Calculated properties

* ordered Ga0.5Al0.5As0.375Sb0.625 [P1, No. 1], neutral gallium vacancy (V_Ga) (site 2 of 4), calculated in a cell of 32 atoms: PW91 theoretical occupied-unoccupied gap 0.000 eV
* ordered Sn0.5Ge0.5Te0.5Se0.5, freestanding sheet: PBEsol (remark: doubtful) ionization energy 4.0 eV
* ordered In0.25Ga0.5Al0.25As [R3m, No. 160], nitrogen incorporated on the arsenic sublattice (N_As) (next to 4 Ga), on 1 of 16 sublattice sites: PET-MAD-S 1.6+D3(BJ) (machine-learned potential) substitution energy E_sub 1.7 eV
* Sb2Se2Te [R-3m, No. 166], neutral antisite antimony on the selenium sublattice (Sb_Se), 35-atom supercell, referenced to the pure elements: PET-MAD-S 1.6+D3(BJ) (machine-learned potential) formation energy 0.7 eV
* SiSn [P63mc], (10-10) surface, 11.0 Å film, hydrogen-capped: r²SCAN CBM depth below vacuum 3.6 eV
* zinc-blende ScN [F-43m], Cd substituting for Sc, 1 in 16: PBEsol total spin moment per cell 1 Bohr magnetons, highest spin moment of any atom 0.106 Bohr magnetons
* ordered GaSe0.25S0.75 [Cm, No. 8], freestanding sheet, layer number N = 1: PBEsol+D3 (remark: doubtful) CBM depth below vacuum 3.5 eV
* hexagonal close-packed Zn: vdW-DF-C09 volume 13 Å³ per atom; vs lab value: volume = 15.21 Å³/atom (diffraction)
* PbSnSeTe [R3m], (11-20) surface, 8.7 Å film: PBEsol mean NN distance 2.838 Å, slab thickness between the outermost nuclei 6.748 Å, smallest interatomic separation 2.752 Å
* ordered Al2.5Ga1.5CO4 [P1, No. 1]: PBEsol electron effective mass 0.35 m_e
* HfGa2-type TiAl2, (001) surface plane, 6.0 Å thin film: PBE density of states at the Fermi energy 0.363 states/eV per atom
* NiAs-type TiS, (10-10) surface plane, 8.5 Å thin film: r²SCAN surface energy γ 1.2 J/m²
* ordered HfGe0.5Si0.5O4 [I-4m2, No. 119], neutral oxygen vacancy (V_O) (next to 1 Ge), 36-atom supercell, referenced to the pure elements: LDA (remark: doubtful: it includes the strain energy of another functional's geometry) formation energy 4.1 eV
* Cs4Ba3Na5 [Amm2, No. 38]: MACE-MPA-0 (machine-learned potential) (remark: doubtful: it relaxed to a cell whose proportions differ from the given one's by over 8%) Voigt–Reuss–Hill shear modulus 1.54 GPa, Young's modulus (Voigt–Reuss–Hill average) 4.12 GPa, ω_max(Γ) of the simulation cell 103.1 cm-1, mixing energy relative to CsBa2 and CsNa2 in the P63/mmc structure 21.34 meV per atom
* θ-CuGa2, silicon incorporated on the gallium sublattice (Si_Ga), on 1 of 16 sublattice sites: PET-OMAD-S (machine-learned potential) substitution energy E_sub 0.4 eV
* As2Se3 [P21/c]: PBE+D3(BJ) (remark: doubtful: the k-points may have missed a band edge, or a crossing of bands) electron effective mass 0.44 m_e; vs lab value: As2Se3 (phase not stated): electron mass = 0.36 m_e
* ordered In0.75Ga0.25Te0.5Se0.5 [P3m1, No. 156], lead incorporated on the indium sublattice (Pb_In) (next to 1 In and 3 Se), on 1 of 12 sublattice sites: PET-MAD-S 1.6+D3(BJ) (machine-learned potential) substitution energy E_sub 1.1 eV
* C [R-3m, No. 166], freestanding sheet, layer number N = 1: rVV10 (remark: doubtful) work function 4.3 eV; vs lab value: C (graphene, P63/mmc): work function = 4.6 eV (monolayer)
* Ru5Rh2 [C2/m]: PET-OMat-S (machine-learned potential) bulk modulus K 281 GPa
* Ge3N4, (0001)-oriented slab, about 8 Å thick, with arsenic in place of the outermost nitrogen: LDA CBM depth below vacuum 4.9 eV
* Sc3InGa2N6 [R3, No. 146]: PBE formation energy per atom -0.9 eV per atom
* InGaSb2 [P1], neutral Sb vacancy (next to 2 Ga and 2 In), 36-atom cell, from the pure elements: LDA (remark: doubtful: it includes the strain energy of another functional's geometry) formation energy 2.7 eV
* Se2SiO6 [P21/c, No. 14]: LDA a-axis length 4.895 Å, b lattice parameter 6.469 Å, length of lattice vector c 8.474 Å, crystal density 4.223 g/cm3, mean NN distance 1.726 Å, cell angle beta (conventional cell) 124.2 °
* ordered In0.5Ga0.5Se [P3m1, No. 156], freestanding sheet, 2-layer-thick film: r2SCAN+D3(BJ) CBM depth below vacuum 4.5 eV